With DFT (r2SCAN), we obtain for MnInAlS4 (I-4) a net magnetization of 0.00 μ_B/atom. With DFT (r2SCAN), we obtain for trigonal Ba2CoPtO6 (P-3m1) (remark: the magnetic order is undecided) a largest local moment of 0.62 μB, a magnetisation μ0M of 0.08 T, an absolute spin polarisation at the Fermi level of 100 % and a lowest energy among non-FM spin configurations, referenced to FM of 3 meV per magnetic atom. With an optimally tuned hybrid (PBE-based), we obtain for KB5O7(OH)2·H2O (P21/c) a calculated band gap indirectness (E_dir − Eg) from the optimally tuned hybrid of 0.00 eV, an optimally tuned short-range exact-exchange fraction of 40.0 % and a mean-square spread of the Wannier orbital chosen for optimal tuning of 0.81 Å². With r2SCAN+rVV10, we obtain for rhombohedral CdAlSbTe (R3m) a mass density of 5.11 g/cm3, a decomposition energy (negative if stable) of 15 meV/atom and a cohesive energy per atom of 2.96 eV per atom. With r2SCAN+U+rVV10, we obtain for monoclinic caesium silver iron chloride (Cs2AgFeCl6) (Cm) a net magnetization of 0.00 μ_B/atom. With r2SCAN+rVV10, we obtain for cubic Ba3BiN (Pm-3m) a mass density of 6.30 g/cm3, a decomposition energy (negative if stable) of 62 meV/atom and a cohesive energy per atom of 3.83 eV per atom. With hybrid DFT (HSE06), we obtain for rhombohedral chromium monoxide (CrO) (R-3m) a largest local moment of 3.03 μB and a magnetisation μ0M of 0.00 T. Calculations on tetragonal caesium perchlorate (CsClO4) (P4/nbm) with DFT (r2SCAN) yield an atomic volume of 19.6 Å³ per atom. When CsClO4 (F-43m) is measured, the volume is 21.01 Å³/atom (diffraction).